| Crystal | Symmetry | Case | Theory | Remark | Result | experimental value |
|---|---|---|---|---|---|---|
| SrAgAs | I4$_1$md | - | hybrid DFT (HSE06) | - | formation energy -0.8 eV per atom | - |
| Sr2CuNiO3Se | P4/nmm | - | SOGGA | - | D(E) averaged from about 0.4 eV below to about 0.4 eV above E$_F$ 0.415 states/eV per atom; spin polarisation of the electronic states near the Fermi level 6.95 %; maximum site-projected spin moment 0.760 μ_B | - |
| Zn$_2$SbTi$_3$O$_8$ | R$\bar{3}$m | - | DFT (PBEsol) | - | lowest Γ-point phonon frequency excluding acoustic modes (imaginary reported as negative) 52.94 1/cm | - |
| Nb$_2$TiWC$_4$ | P3m1 | - | DFT (r2SCAN) | doubtful: the cell is unstable against strain in DFT | incompressibility 193 GPa | - |
| MnFe$_2$Ni$_8$ | C2/m | ε = +3.6% along [100], all other strain components zero | DFT (PBEsol) | doubtful | E$_{strain}$ 14.13 meV per atom | - |
| Sr$_2$CrSbO$_6$ | C2/m | parallel spin alignment | mBEEF | - | total magnetic moment per atom 0.3 μB/atom | - |
| Au$_2$SnSb | P4/mmm | +0.8% axial strain in the [110] direction | DFT (PBEsol) | - | D(E) averaged from about 0.2 eV below to about 0.2 eV above E$_F$ 0.441 states/eV per atom; ⟨v$_F$⟩ 11.43 10⁵ m/s; E$_{strain}$ 0.826 meV per atom; σ$_{uniaxial}$ (tensile > 0) 1.384 GPa | - |
| ordered GeSe$_{0.25}$Te$_{0.75}$ | Pm | - | HSE12s | - | computed band gap E$_g$ 0.5 eV | - |
| Cs$_2$TaI$_6$ | P$\bar{3}$m1 | - | MACE-MPA-0 (machine-learned potential) | - | lowest Γ-point phonon frequency excluding acoustic modes (imaginary reported as negative) 10.70 1/cm | - |
| Cu$_2$CdIn$_2$Se$_5$ | Cm | - | hybrid DFT (HSE06) | - | formation energy -0.6 eV per atom | - |
| IrCo4Ni2 | R3m | - | DFT (r2SCAN) | - | D(E) averaged from about 0.2 eV below to about 0.2 eV above E$_F$ 0.936 states/eV per atom; spin polarisation of the electronic states near the Fermi level -59.53 %; maximum site-projected spin moment 1.957 μ_B | - |
| In4Hf2SiO12 | P1 | - | PET-MAD-S 1.6 (machine-learned potential) | without LO-TO splitting | highest phonon wavenumber at q = 0 (without LO–TO splitting) 805 1/cm | - |
| MoP$_2$ | C2/m | -2.4% axial strain in the [001] direction | rev-vdW-DF2 | - | D(E) averaged from about 0.2 eV below to about 0.2 eV above E$_F$ 0.295 states/eV per atom | - |
| C$_{12}$H$_{12}$S$_4$ | C2/m | at 4.5 gigapascals | r²SCAN+D3(BJ) | - | effective mass of electrons 1.37 m₀ | - |
| LiNa2F6 | P321 | - | PBEsol+D3(BJ) | doubtful: it includes the strain energy of another functional's geometry | formation energy -1.6 eV per atom | - |
| Cs3TeO4F | I4/mcm | - | DFT (r2SCAN) | - | computed band gap E$_g$ 3.7 eV | - |
| CsVCl$_3$ | P6$_3$/mmc | - | DFT (PBEsol) | - | maximum site-projected spin moment 1.897 μ_B | ordered moment = 1.97 μB (for V, neutron diffraction) |
| Ca$_5$Pb$_4$Al | P4/mmm | at 1 gigapascals | DFT (r2SCAN) | - | cell volume per atom 28 A^3/atom | - |
| Zr$_4$InBi | Cmmm | (100) plane strained biaxially by +1% | DFT (PBEsol) | - | D(E) averaged from about 0.2 eV below to about 0.2 eV above E$_F$ 0.811 states/eV per atom; E$_{strain}$ 2.432 meV per atom; direction-averaged in-plane stress σ$_{ip}$ (positive for tension) 1.805 GPa | - |
| Ti$_8$C$_2$N$_3$ | C2/m | - | DFT (PBEsol) | - | cell volume per atom 12 A^3/atom | - |
| Sr2UP2O10 | C2/m | - | hybrid DFT (HSE06) | - | computed band gap E$_g$ 4.4 eV | - |
| In2Ga2NSb3 | P3m1 | - | PET-OMat-S (machine-learned potential) | - | formation energy 0.2 eV per atom | - |
| Ti6CdSn | Pmm2 | on the lattice of Ti6InSn | DFT (r2SCAN) | - | average nearest-neighbor distance 2.837 Å; average distance from the Cd site to its 12 nearest neighbors 2.951 Å | - |
| ScPtCuIn | F$\bar{4}$3m | - | hybrid DFT (HSE06) | - | computed band gap E$_g$ 0.0 eV | - |
| PtNi$_6$Ge | P$\bar{6}$m2 | FM state | DFT (r2SCAN) | doubtful | cell volume per atom 12 A^3/atom | - |
| Y$_2$Co$_6$Al$_3$B | P$\bar{6}$m2 | - | DFT (r2SCAN) | - | cell volume per atom 14 A^3/atom | - |
| LiAgAlInS$_4$ | I$\bar{4}$ | - | hybrid DFT (HSE06) | - | computed E$_g$^dir 3.080 eV; G$_{Hill}$ 20.72 GPa; VRH-averaged elastic modulus E 54.71 GPa; C$_{11}$ 67.69 GPa; C$_{12}$ 39.93 GPa; C$_{13}$ 43.55 GPa | - |
| Zr5In2Ge | I4/mmm | - | PET-OMat-S (machine-learned potential) | - | C$_{44}$ 66.31 GPa; ν (Hill average) 0.326; isotropic aggregate V$_P$ 4.474 km/s; polycrystalline shear wave velocity 2.272 km/s; Debye temperature Θ$_D$ from the average sound velocity 273.1 K | - |
| K2Hg2STeSe | Cm, No. 8 | - | DFT (PBEsol) | doubtful | cell volume per atom 31 A^3/atom | - |
| β-Ta$_2$N | - | - | v2-sregTM | - | D(E) averaged from about 0.2 eV below to about 0.2 eV above E$_F$ 0.340 states/eV per atom | - |
| HgVC$_4$N$_4$S$_4$ | I$\bar{4}$ | - | DFT (PBEsol) | - | maximum site-projected spin moment 0.862 μ_B | - |
| Li3GaH6 | C2/m | - | PET-OMat-S (machine-learned potential) | - | cell volume per atom 9 A^3/atom | - |